DFT results

## Ta-Sn compound TaSn₂ in I4/mcm, #140
DFT-r2SCAN results
V/N: 22 Å3/atom
observed: TaSn2 (Fddd): volume 22.04 Å³/atom (diffraction)

## As₂In₂KORb in Cm, #8
DFT-PBEsol results
heat of formation: -0.7 eV atom⁻¹

## RuAsP in Pmn21, +3% biaxial strain in the (001) plane
optB88-vdW results
theoretical direct band gap: 0.767 eV

## wurtzite CdTe in P6₃mc, #186, +1% biaxial strain in the (11-20) plane
PBEsol+D3(BJ) results
strain energy: 1.236 meV atom⁻¹
half-trace of the in-plane stress tensor (compression negative): 0.570 GPa

## O₅SSbScZn₂ in P1, #1
PBE0 results
theoretical bandgap: 3.7 eV

## TaNbSn in I4mm
r²SCAN+SOC results
heat of formation: -0.1 eV atom⁻¹

## cadmium zirconium oxide (CdZrO₃) in Pnma, #62
r²SCAN+D3(BJ)-ATM results
CBM effective mass: 0.37 mₑ

## cubic SZn, -1% biaxial strain in the (110) plane
LDA+U results
V/N: 18 Å3/atom
observed: unstrained SZn (F-43m): volume 19.84 Å³/atom (diffraction)

## NaLiCuPS4 in I-4, +1.6% biaxial strain in the (001) plane, other dimensions held
DFT (LDA) results
theoretical direct band gap: 2.080 eV

## atokite (Pd₃Sn), -1.5% biaxial strain in the (111) plane
DFT-r2SCAN results
cell length a: 3.979 Å
mass density: 11.55 g/cm³
average distance from each atom to its closest neighbor: 2.787 Å
smallest first-neighbour distance of tin: 2.787 Å
largest Sn–ligand distance in the first coordination shell: 2.840 Å
strain perpendicular to the (111) plane: 1.324 %
observed: unstrained Pd3Sn (Pm-3m): a = 3.978 Å (296 K, powder XRD)

## molybdenum arsenide (MoAs) in P6̄m2, #187
DFT-r2SCAN results
remark: without LO-TO splitting
maximum zone-center phonon frequency (no LO-TO splitting): 289 cm^-1

## Sn3As2SeS5 in P1, +1% biaxial strain in the (010) plane, other dimensions held
PET-OMAD-S (machine-learned potential) results
remark: without LO-TO splitting
maximum zone-center phonon frequency (no LO-TO splitting): 339 cm^-1

## SrAg2GaGe in Imm2, on the lattice of SrZn2GaGe
DFT-HSE06 results
theoretical bandgap: 0.0 eV

## calcium tin sulfide (CaSn₂S₃) in P3̄m1, #164
TM results
CBM effective mass: 0.22 mₑ

## zirconium hafnium oxide (ZrHf₂O) in Cmmm, #65
MACE-MPA-0 (machine-learned potential) results
ω_max(Γ) of the simulation cell: 365.9 cm^-1

## AlAs₄In₄Sb in R3m, #160, on the lattice of In4AlP4Sb
DFT-HSE06 results
theoretical direct band gap: 0.275 eV

## ramsdellite-type O₂Ti, +2.4% biaxial strain in the (100) plane
DFT-r2SCAN results
total (electronic + ionic) dielectric constant: 103
observed: unstrained O2Ti (tetragonal): static permittivity 100 (at 1 MHz)

## Gd₂O₇Si₂ in C2/m, #12, +1.5% biaxial strain in the (100) plane
DFT-PBEsol results
net magnetic moment μ: 1.3 μB per atom

## Cs4AgI3 in Cmmm, at 4 GPa
HISS+SOC results
theoretical bandgap: 2.0 eV

## HfZrS3Se in Pm
rVV10 results
remark: without LO-TO splitting
maximum zone-center phonon frequency (no LO-TO splitting): 305 cm^-1

## MoCuAl in Fmmm, on the lattice of RuCuAl
DFT-HSE06 results
DOS within ~0.2 eV of E_F: 0.317 states/eV per atom

## Cd₂InKS₂Se₂ in Fmm2, #42
DFT-PBEsol results
remark: doubtful
total (electronic + ionic) dielectric constant: 10

## B₂C₂Mg in Pnnm, #58, at 10 GPa
DFT-r2SCAN results
theoretical bandgap: 1.3 eV

## cesium silver fluoride (Cs₃AgF₆) in P1̄, #2, at 4 GPa
DFT-HSE06 results
remark: doubtful: the cells may be in different spin or electronic states, so their differences needn't come from the stated change
theoretical bandgap: 2.2 eV

## Li-Sn-Bi compound LiSnBi in R3̄m, #166
DFT-r2SCAN results
heat of formation: -0.2 eV atom⁻¹

## Al4SiC4 in P63mc, -0.75% biaxial strain in the (0001) plane
DFT-PBEsol results
lowest zone-center optical phonon frequency (negative if imaginary): 80.29 cm^-1

## cesium lead indium chloride (CsPbInCl₆) in P312, #149
DD-r²SCANH results
theoretical direct band gap: 6.659 eV

## Cu₂GeMgTe₄ in I4̄2m, #121
DFT-PBEsol results
heat of formation: -0.2 eV atom⁻¹

## cubic perovskite BaMoO3 in Pm-3m, -0.5% uniaxial strain along [001]
DFT-PBEsol results
remark: without LO-TO splitting
maximum zone-center phonon frequency (no LO-TO splitting): 573 cm^-1

## Heusler AlCo₂Nb in Fm3̄m, #225, +1.6% biaxial strain in the (001) plane, other dimensions held
MACE-MPA-0 (machine-learned potential) results
lowest zone-center optical phonon frequency (negative if imaginary): 134.3 cm^-1

## fcc Pt, -0.5% biaxial strain in the (110) plane
DFT-r2SCAN results
electron-phonon mass enhancement parameter λ: 0.670
electron mean free path λ (300 K): 5.220 nm
observed: unstrained Pt (Fm-3m): electron–phonon coupling constant 0.6 (empirical, from tunnelling, Tc and specific heat)

## CsAuSe3 in C2/c, +2.4% shear strain between [001] and [010]
DFT-HSE06 results
theoretical direct band gap: 1.815 eV